DFT results

According to HSE06, Ba2CuPt3Sn4 [P-4m2] (+1.5% uniaxial strain along [001]) has an average DOS within approximately ±0.2 eV of the Fermi level of 0.419 states/eV per atom, a strain energy of 1.138 meV per atom and a uniaxial stress σ (positive in tension) of 1.142 GPa.
At the PBEsol level, GaSnTi4 [P-6m2] shows an enthalpy of formation of -0.41 eV/atom.
At the HSE06 level, rosiaite-type NiSb2O6 [P-31m] (at 1.5 GPa) shows a calculated bandgap of 3.45 eV. In experiments on NiSb2O6 (tetragonal trirutile, P42/mnm), the band gap is 3.2 eV (powder, nanostructure, UV-vis absorption).
According to r2SCAN, Hf3O10Sr4 [I4/mmm] (-0.5% biaxial strain in the (110) plane) has a volume per atom of 14.3 Å³/atom.
At the r2SCAN+rVV10 level, Ge6H18F2N2Pd [C2/m] shows a volume per atom of 11.9 Å³/atom.
At the TASK level, BiCsSSe [R3m] shows a hole effective mass (harmonic mean over directions) of 0.945 m_0.
According to r2SCAN, CoGe4Ni4Ru2 [P3m1] (remark: doubtful: it includes the strain energy of another functional's geometry) has an enthalpy of formation of -0.10 eV/atom.
At the PBEsol level, Hf2FeGe [Cmcm] shows a calculated bandgap of 0.00 eV.